DFT results

| Compound | Space group | System | Functional | Remark | Result | experimental value |
|---|---|---|---|---|---|---|
| Ca2Ag7AuP4 | Pm | - | SevenNet-l3i5 (machine-learned potential) | - | volume 19.2 Å³/atom | - |
| ordered Al2SiSe0.5S0.5 | Aem2 | - | r2SCAN | - | heat of formation -0.37 eV per atom | - |
| Mg2CdSnSe4 | Pmm2 | - | HSE06 | - | calculated bandgap energy 0.00 eV | - |
| Li2MnSnSe4 | I-4 | +3% biaxial strain in the (110) plane, other dimensions held | r2SCAN | - | net magnetization 0.00 μB per atom | - |
| alpha-nitrogen (N) | - | - | LDA | doubtful: the result may owe much to the strain of another method's geometry | calculated bandgap energy 7.13 eV | N2 (Pa-3): optical gap 8.5 eV (film, 6 K, VUV absorption) |
| M'-YTaO4 | - | - | r2SCAN | - | unit-cell parameter a 5.121 Å; cell length b 5.466 Å; unit cell dimension c 5.311 Å; density 7.507 g cm⁻³; average nearest-neighbor distance ⟨dNN⟩ 1.979 Å; conventional unit cell angle β 96.45 deg | a = 5.109, c = 5.296 Å (powder, synchrotron X-ray diffraction, on the paper's own axes); YTaO4 (M' monoclinic, P2/c): density 7.55 g/cm³ (lightly doped phosphor) |
| C10H20N6NiO8S2 | P-1 | at 1 GPa | rVV10 | - | unit-cell parameter a 6.330 Å; cell length b 8.190 Å; unit cell dimension c 8.843 Å; density 1.922 g cm⁻³; average nearest-neighbor distance ⟨dNN⟩ 1.165 Å; smallest first-neighbour distance of sulfur 1.732 Å | C10H20N6NiO8S2 (P-1): a = 6.389, b = 8.488, c = 8.948 Å (293 K, X-ray diffraction, on the paper's own axes) |
| Sr2CaSe3 | Cmcm | +2.25% shear strain between [001] and [010] | HSE06 | doubtful | effective mass of electrons 0.53 m₀ | - |
| Mg2CdGeS4 | Cm | +2% biaxial strain in the (001) plane | LDA | - | DOS near EF (about ±0.2 eV) 0.023 states/eV per atom | - |
| scheelite-type PbWO4 | I41/a | +1% uniaxial strain along [001], other dimensions held | HSE06 | - | calculated smallest valence-to-conduction band gap at the same k-point 4.681 eV; strain energy per atom 0.238 meV/atom; σ (uniaxial, tension positive) 0.910 GPa | unstrained PbWO4 (I41/a): band gap 4.7 eV (thermoluminescence and photocurrent) |
| Cr2AgSe4 | Fd-3m | spins tetrahedral | HSE06 | - | calculated bandgap energy 0.00 eV | - |
| Co8Ag | I4/mmm | - | MACE-MPA-0 (machine-learned potential) | - | volume 11.7 Å³/atom | - |
| Yb2Co3NiSi4 | C222 | - | PBEsol | - | heat of formation -0.80 eV per atom | - |
| Ca2HfS4 | Pbam | - | PBEsol | - | polycrystalline transverse sound velocity 2.801 km s⁻¹; elastic Debye temperature θD 332.2 K | - |
| CsNa2TaSe3S | Cm | - | LDA | doubtful: it includes the strain energy of another functional's geometry | heat of formation -1.04 eV per atom | - |
| Au2SnSb | P4/mmm | -0.8% uniaxial strain along [110] | r2SCAN | - | unit-cell parameter a 4.014 Å; unit cell dimension c 5.712 Å; density 11.45 g cm⁻³; average nearest-neighbor distance ⟨dNN⟩ 2.825 Å; smallest first-neighbour distance of tin 2.825 Å; maximum distance from Sn to its first-shell neighbors 2.856 Å | - |
| WZrSTe3 | P3m1 | - | r²SCAN+rVV10 | - | density 7.410 g cm⁻³; average nearest-neighbor distance ⟨dNN⟩ 2.710 Å; unit-cell parameter a 3.676 Å; unit cell dimension c 13.21 Å; average distance from the W site to its 3 nearest neighbors 2.449 Å | - |
| Cs2SnBrCl3I2 | Cm | - | PBEsol | - | energy relative to the Fmm2 ordering 2.806 meV/atom | - |
| Al3B4N6As | R3m | - | TPSS | - | volume 9.0 Å³/atom | - |
| RuPt2Al4 | C2/m | - | PBEsol | - | average distance from the Ru site to its 6 nearest neighbors 2.503 Å | - |
| Rb3AlF6 | I4/m | - | M06-SX | - | calculated smallest valence-to-conduction band gap at the same k-point 8.943 eV | - |
| Fe3TlCd2 | P4/mmm | - | PBEsol | - | volume 16.0 Å³/atom | - |
| ordered Sr0.25Ca0.75HfSb2 | R-3m | at 2 GPa | PBEsol | - | DOS near EF (about ±0.4 eV) 0.254 states/eV per atom | - |
| La2Ga2In2O | I4/mmm | - | PBEsol | - | heat of formation -0.85 eV per atom | - |
| RhLi7 | Fm-3m | +1.12% shear strain between [001] and [110] | HSE06 | - | calculated bandgap energy 0.00 eV | - |
| In2Ga5P5Sb2 | R3m | at 1.5 GPa | r2SCAN | - | volume 23.7 Å³/atom | - |
| ordered RbPbP0.5As0.5 | P3m1 | - | PET-MAD-S 1.6 (machine-learned potential) | - | C44 16.32 GPa; Hill-averaged Poisson ratio 0.254; polycrystalline longitudinal sound velocity 2.757 km s⁻¹; polycrystalline transverse sound velocity 1.583 km s⁻¹; elastic Debye temperature θD 160.9 K | - |
| TaCuSi | P63/mmc | - | HSE06 | - | DOS near EF (about ±0.2 eV) 0.218 states/eV per atom; G_Hill 102.2 GPa; polycrystalline Young's modulus (Hill) 262.1 GPa; C11 343.9 GPa; C12 151.5 GPa; C13 146.3 GPa | - |
| KHgCl3 | Pm-3m | - | HSE06 | doubtful | calculated bandgap energy 0.52 eV | - |
| MgAl2O4 | R3m | - | PBEsol | - | effective mass of electrons 0.40 m₀ | - |
| SnSb3 | R-3m | +2% uniaxial strain along [11-20] | r2SCAN | - | DOS near EF (about ±0.2 eV) 0.288 states/eV per atom; strain energy per atom 2.291 meV/atom; σ (uniaxial, tension positive) 1.215 GPa | - |
| PuTl3 | Pm-3m | - | HSE06 | - | volume 27.1 Å³/atom | - |